Simulation summary

formula & symmetry & experiment & theory & formation energy [eV per atom] \\
\hline
α-cristobalite silica & P4$_{1}$2$_{1}$2 & formation enthalpy -909.5 kJ/mol (α-cristobalite, 298 K) & r2SCAN meta-GGA & -3.01 \\
lithium aluminate (LiAlO$_{2}$) & P3m1 & LiAlO2 (P41212): formation enthalpy -1190 kJ/mol, or -3.08 eV/atom (298 K, Kubaschewski's thermochemical tables) & DFT (PBE) & -2.50 \\
CoRu & P4/nmm & - & DFT (PBEsol) & 0.15 \\
BaPbF2Br2 & R-3m & - & DFT (PBE) & -2.14 \\